First-principles data

## monoclinic As1 Mg1 Tl1 (P21/m), temperature: 300
Boltzmann equation in r2SCAN results
κl,avg (300 K, phonon BTE, r2SCAN): 1.16 W/(m·K)
κ_lat along the lowest-conductivity axis (T = 300 K, BTE, r²SCAN): 0.80 W/(m·K)
anisotropy factor κ_lat(max)/κ_lat(min) at T = 300 K from the BTE with the r2SCAN meta-GGA: 1.68
average phonon broadening relative to mode frequency at 300 K from the BTE with the r2SCAN functional: 3.90 %
proportion of κL due to wave-like phonon tunnelling at 300 K (Boltzmann equation, r2SCAN): 8.00 %

## tetragonal Bi1 K1 Mg1 (P4/nmm), temperature: 300
Boltzmann equation in r2SCAN results
κl,avg (300 K, phonon BTE, r2SCAN): 2.83 W/(m·K)
κ_lat along the lowest-conductivity axis (T = 300 K, BTE, r²SCAN): 1.03 W/(m·K)
anisotropy factor κ_lat(max)/κ_lat(min) at T = 300 K from the BTE with the r2SCAN meta-GGA: 3.63
average phonon broadening relative to mode frequency at 300 K from the BTE with the r2SCAN functional: 1.60 %
proportion of κL due to wave-like phonon tunnelling at 300 K (Boltzmann equation, r2SCAN): 2.00 %
expt.: thermal conductivity 3.4 W/(m K) (single crystal, in the basal plane, 300 K, steady-state heater and sink)

## tetragonal Cu15 Na1 S32 Sn8 Zn8 (P-4), temperature: 300
Boltzmann equation in r2SCAN results
κl,avg (300 K, phonon BTE, r2SCAN): 5.85 W/(m·K)
κ_lat along the lowest-conductivity axis (T = 300 K, BTE, r²SCAN): 5.60 W/(m·K)
anisotropy factor κ_lat(max)/κ_lat(min) at T = 300 K from the BTE with the r2SCAN meta-GGA: 1.07
average phonon broadening relative to mode frequency at 300 K from the BTE with the r2SCAN functional: 2.23 %